With DFT (r2SCAN), we obtain for La2Ni3ZnSn4 [P-4m2] a field gradient Vzz (La) of 5.08 ×10²¹ V/m², a field gradient's asymmetry (La) of 0.58, a quadrupole coupling size (La) of 25.3 MHz, a highest NQR line (La) of 5.23 MHz, a field gradient Vzz (Zn) of -2.50 ×10²¹ V/m² and a field gradient's asymmetry (Zn) of 0.00.

With DFT (r2SCAN), we obtain for ZrNb4Ir5 [P4/mmm] a colour CIELAB (L*) of 79, a colour CIELAB (a*) of -2, a colour CIELAB (b*) of -5 and a colour CIELAB (C*) of 5.

With DFT (r2SCAN), we obtain for TlSH [Cmcm] a hole mass (along c) of 0.21 m_e, a hole mass (along a) of 0.36 m_e and a hole mass (along b) of 0.89 m_e.

Calculations on Ag2PdAuBr6 [P1] with r2SCAN+rVV10 yield a hole mass (at 3° from [01−1]) of 5.2 m_e, a hole mass (at 13° from the normal to the bc plane) of 10 m_e and a hole mass (at 8° from [111]) of 24 m_e.

With DFT (r2SCAN), we obtain for Sc2Pd5Ge [Pbam] a mean Bader basin volume (Sc) of 9.9 Å³, a mean Bader basin volume (Pd) of 18.3 Å³ and a mean Bader basin volume (Ge) of 15.6 Å³.

With DFT (r2SCAN), we obtain for Ti2TaZn3 [P4/mmm] a states at Fermi level with spin-orbit coupling of 0.46 per eV per atom and a cohesive energy with spin-orbit coupling of 3.72 eV/atom.

Calculations on IrPtSb4 [P21/c] with DFT (r2SCAN) yield a states at the Fermi level of 0.58 per eV per atom.

Calculations on K4Y3NpS8 [R-3m] with r2SCAN+rVV10 shifted to the HSE06 gap yield a refractive index at 589 nm (across c) of 2.57 and a refractive index at 589 nm (along c) of 2.14.

With r2SCAN+rVV10, we obtain for AgCl2 [C2/m] a theoretical least direct gap of 0.48 eV.

Calculations on NiPd3Ga2 [Ibam] with DFT (r2SCAN) yield a states at the Fermi level per eV per atom of its element (Ni 3d) of 0.75, a states at the Fermi level per eV per atom of its element (Pd 4d) of 0.26, a states at the Fermi level per eV per atom of its element (Ga 4s) of 0.12 and a states at the Fermi level per eV per atom of its element (Ga 4p) of 0.30.

With r2SCAN+rVV10, we obtain for Cu2SnTe3 [Cc] a states at the Fermi level of 0.054 per eV per atom.

Calculations on Cd3PI2Br [Pm] with r2SCAN+rVV10 yield an electron density of states mass of 0.22 m_e, an effective density of conduction states at 300 K of 2.5e+18 per cm³, a distance to the next conduction band of 0.87 eV, a hole mass of 0.58 m_e, a hole density of states mass of 1.1 m_e and an effective density of valence states at 300 K of 3.1e+19 per cm³.

With DFT (r2SCAN), we obtain for Eu(OH)2·H2O [P2_1/m] a states at the Fermi level of 0.11 per eV per atom.

With DFT (r2SCAN), we obtain for CaAs3 [P-1] a field gradient Vzz (Ca) of 1.54 ×10²¹ V/m², a field gradient's asymmetry (Ca) of 0.84, a quadrupole coupling size (Ca) of 1.51 MHz and a highest NQR line (Ca) of 0.300 MHz.

Measurements on Zn(NH3)2Cl2 (Imma) find a refractive index of 1.624 (powder, at 589 nm, greatest principal value, grain immersion in white light). Calculations on Zn(NH3)2Cl2 [Ima2] with r2SCAN+rVV10 shifted to the HSE06 gap yield a refractive index at long wavelengths of 1.65, an electronic permittivity of 2.72, a refractive index at 589 nm of 1.67, a birefringence at long wavelengths of 0.044, a birefringence at 589 nm of 0.046 and a Abbe number of 52.

Calculations on CaGe2P2 [P4_2mc] with DFT (r2SCAN) yield an electrons per atom (filled shells, Ge 4s) of 1.3, a band centre from the valence band top (filled shells, Ge 4s) of -9.73 eV, an electrons per atom (filled shells, Ge 4p) of 2.6, an electrons per atom (filled shells, P 3p) of 4.1 and a band centre from the valence band top (filled shells, P 3p) of -3.03 eV.